Calculated properties

When MnVO₃ (space group Cmcm, No. 63) is calculated with r²SCAN, the calculated bandgap energy is 0.00 eV. We ran r²SCAN+D4 on PBr₂Cl (space group P2₁2₁2₁, No. 19) and found that its mean atomic volume is 31.2 Å³/atom. We ran PBE on Ta₄Cu₃Be₂Al₃ (space group Amm2, No. 38) and found that its theoretical density is 10.11 g/cm³, its E_hull (compound itself excluded from the hull) is 23 meV/atom, its cohesive energy E_c is 5.31 eV per atom and its Fermi-level density of states is 0.48 per eV per atom. We ran r²SCAN+U on Ba₂MnFeO₆ (space group R-3m, No. 166) and found that its theoretical density is 6.16 g/cm³ and its E_hull (compound itself excluded from the hull) is 0 meV/atom. We ran PBE on filled skutterudite NdFe₄P₁₂ and found that its heat of formation is -0.63 eV per atom. We ran r²SCAN+rVV10 on CsNaCdTe₂ (space group I-4m2, No. 119) and found that its calculated bandgap energy is 1.67 eV. We ran r²SCAN+rVV10 on PtTh₂OCl (space group P-3m1, No. 164) and found that its heat of formation is -2.29 eV per atom. When Rb2PdSe2 (space group Immm) is calculated with HSE06, the calculated bandgap energy is 1.82 eV. We ran r²SCAN on LiMnF₃ (space group P1, No. 1) and found that its theoretical density is 3.56 g/cm³, its E_hull (compound itself excluded from the hull) is 33 meV/atom and its cohesive energy E_c is 4.46 eV per atom. We ran r²SCAN+rVV10 on KNiO₂ (space group C2/m, No. 12) and found that its calculated E_g^dir is 0.78 eV. We ran r²SCAN on NiCo₂O₆ (space group P-31m, No. 162) and found that its heat of formation is -0.96 eV per atom. We ran r²SCAN+rVV10 on alpha-MoTe₂ and found that its calculated E_g^dir is 1.08 eV. In the lab, MoTe2 (P63/mmc) shows a smallest direct gap of 1.03 eV (room-temperature photoluminescence). We ran r²SCAN on Sr₂FeNbO₆ (space group C2/m, No. 12) and found that its mean atomic volume is 12.5 Å³/atom. We ran HSE06 on CsLiHgSe₂ (space group I-4m2, No. 119) and found that its calculated E_g^dir is 1.77 eV. When Zn2TeS (space group I-42d) is calculated with HSEsol, the mean atomic volume is 23.2 Å³/atom. When FeB-type YPt is calculated with PBEsol, the magnetization M is 0.00 μ_B/atom.